First-principles data

WSSe (P-3m1)
functional: HSE06@PBE
calculated smallest direct gap: 2.279 eV
experimental value: WSSe (alloy, P63/mmc): optical gap 1.77 eV (1 layer, micro-photoluminescence peak)

MgZn3S4 (Pm-3m)
functional: GGA-PBEsol
calculated band gap: 0.00 eV
experimental value: Zn0.75Mg0.25S (alloy, P63mc): band gap 3.95 eV (film, 300 K, optical transmission)

Sc2YAl3O9 (Cmmm)
functional: GGA-PBE
energy of formation: -2.98 eV per atom

W3VS4Se4 (P-6m2)
functional: GGA-PBEsol
net moment: 0.04 μB per atom